Simulation summary

RbInI₄O₁₂ in C2, (001) in-plane biaxial strain of +0.5% by PBEsol → atomic volume 17.2 Å³/atom
C₁₈H₁₀Cl₂N₂O₄ in P2₁/c, at 1.5 GPa by r²SCAN+rVV10 → atomic volume 9.2 Å³/atom; vs measured: C18H10Cl2N2O4 (P21/c) at ambient pressure: volume 10.73 Å³/atom (305 K, diffraction)
PbCd₂SSe₂ in Cm by HSE06 → calculated Eg 2.36 eV
Y₃Ni₂ZnAl₃ in P6̄2m by SevenNet-0 (machine-learned potential) → shear modulus (VRH average) 22.83 GPa, Hill-averaged Young's modulus 62.65 GPa, second-order elastic constant C11 109.8 GPa, second-order elastic constant C12 64.46 GPa, second-order elastic constant C13 72.12 GPa, second-order elastic constant C33 98.31 GPa
Hf2Pt2GaBi in Fdd2 by PBEsol → calculated Eg 0.82 eV
Sr₂Ag₂PSb in P6̄m2 by PBEsol → cell parameter a 4.562 Å, c 8.355 Å, ρ_calc 5.997 g/cm^3, average nearest-neighbor distance ⟨dNN⟩ 2.854 Å, d_min(Sr–first shell) 3.296 Å, distance from Sr to its farthest first-shell neighbor 3.429 Å
carbon disulfide (CS₂) in P4₂/mnm by HSE06+D3 → ρ_calc 1.359 g/cm^3, average nearest-neighbor distance ⟨dNN⟩ 1.541 Å, cell parameter a 5.441 Å, c 6.285 Å, S-site bond distance averaged over the first neighbor shell 1.541 Å; vs measured: CS2 (phase not stated): density 1.5539 g/cm³ (157.5 K)
Ti₇Ni in Im3̄m by BEEF-vdW → atomic volume 16.2 Å³/atom